First-principles data

ScAuTe$_3$ (#36) was studied in HSE06+D3(BJ), where its volume equals 25.9 Å³/atom.
Within AM05, full-Heusler TiCo$_2$Si is found to have a net magnetic moment of 0.45 μB/atom. Experimentally, TiCo2Si (Fm-3m) has a saturation moment per atom of 0.49 μB (L2_1 Heusler, 5 K, SQUID magnetometry).